{"compound": "olivine-type Ca2SiSe4", "method": "hybrid DFT (HSE06)", "theoretical least direct gap [eV]": 3.46, "theoretical band gap with spin-orbit coupling [eV]": 3.43}
{"compound": "YCuTe2", "space_group": "P3m1, no. 156", "method": "hybrid DFT (HSE06)", "theoretical least direct gap [eV]": 2.10}
{"compound": "β-BaZr(PO4)2", "method": "hybrid DFT (HSE06)", "theoretical least direct gap [eV]": 5.76, "theoretical band gap with spin-orbit coupling [eV]": 5.66}
{"compound": "Cd3ZnS4", "space_group": "P-43m", "method": "DFT (r2SCAN)", "theoretical least direct gap [eV]": 1.74}
{"compound": "Al3AsSe3", "space_group": "Cm, no. 8", "method": "DFT (r2SCAN)", "theoretical least direct gap [eV]": 1.60}
{"compound": "InP3O9", "space_group": "P-1, no. 2", "lab value": "InP3O9 (monoclinic, Cc): density = 3.41 g/cm³ (experimental density)", "method": "hybrid DFT (HSE06)", "theoretical least direct gap [eV]": 6.80, "density [g/cm³]": 2.88, "energy above competing phases [meV/atom]": -84}
{"compound": "BaCaMgP2", "space_group": "Cmc21, no. 36", "method": "hybrid DFT (HSE06)", "theoretical least direct gap [eV]": 1.64, "theoretical band gap with spin-orbit coupling [eV]": 1.44, "density [g/cm³]": 3.31, "energy above competing phases [meV/atom]": -27}
{"compound": "ordered Mg0.5Cd0.25Zn0.25O", "space_group": "I-42m, no. 121", "method": "hybrid DFT (HSE06)", "theoretical least direct gap [eV]": 2.99, "theoretical band gap with spin-orbit coupling [eV]": 2.99}
{"compound": "chalcopyrite CuAlSe2", "space_group": "I-42d, no. 122", "lab value": "band gap = 2.67 eV (295 K), density = 4.7 g/cm³ (chalcopyrite)", "method": "hybrid DFT (HSE06)", "theoretical least direct gap [eV]": 2.28, "density [g/cm³]": 4.70, "energy above competing phases [meV/atom]": -77}
{"compound": "rhombohedral PbNb2O6", "space_group": "R3m, no. 160", "lab value": "density = 6.48 g/cm³ (changbaiite)", "method": "hybrid DFT (HSE06)", "theoretical least direct gap [eV]": 4.15, "theoretical band gap with spin-orbit coupling [eV]": 4.07, "density [g/cm³]": 6.49, "energy above competing phases [meV/atom]": -7}
{"compound": "Sr3InP3", "space_group": "Pnma, no. 62", "method": "hybrid DFT (HSE06)", "theoretical least direct gap [eV]": 1.45}
{"compound": "ZrGeO4", "space_group": "Cmmm, no. 65", "method": "hybrid DFT (HSE06)", "theoretical least direct gap [eV]": 3.07}